DFT results

When In2Li3 in R-3m is calculated with SCAN, the calculated E_gap is 0.0 eV.
We ran DFT (PBE) on smithsonite (zinc carbonate) and found that its calculated E_gap is 3.7 eV.
We ran HSE06 hybrid DFT on c-boron nitride (-3% uniaxial strain along [110]) and found that its calculated E_gap is 5.5 eV. Experimentally, unstrained BN (zincblende, F-43m) has a band gap of 6.4 eV (300 K, indirect).
We ran WC on AlInSb2 in P-4m2 (-1.5% biaxial strain in the (001) plane) and found that its calculated E_gap is 0.5 eV.
We ran r2SCAN meta-GGA on N2TaV in P-6m2 (on the lattice of TaNbN2) and found that its calculated E_gap is 0.0 eV.
We ran r2SCAN meta-GGA on CMoN2Ti2 in I4mm and found that its calculated E_gap is 0.0 eV.
We ran DFT (PBEsol) on cooperite (platinum(II) sulfide) (at 4 GPa) and found that its calculated E_gap is 0.6 eV. In the lab, PtS (P42/mmc) at ambient pressure shows a band gap of 0.64 eV (thermal gap).
We ran PBE0@PBE on ZnO (zinc oxide) and found that its calculated E_gap is 3.3 eV. As measured, it has a band gap of 3.35 eV (hexagonal).
We ran HSE06 hybrid DFT on L12 Pd3Sn in Pm-3m and found that its calculated E_gap is 0.0 eV.
We ran DFT (PBEsol) on rhombohedral silver bismuth selenide in R-3m (remark: doubtful: the gap is so narrow that the bands may be crossed or inverted) and found that its calculated E_gap is 0.0 eV. As measured, AgBiSe2 (P-3m1) has a band gap of 0.6 eV (at an unstated temperature).
When B2NP in P3m1 is calculated with DFT (PBE), the calculated E_gap is 0.6 eV.
When AlAs2B in R3m (-0.8% biaxial strain in the (0001) plane) is calculated with HSE06 hybrid DFT, the calculated E_gap is 1.0 eV.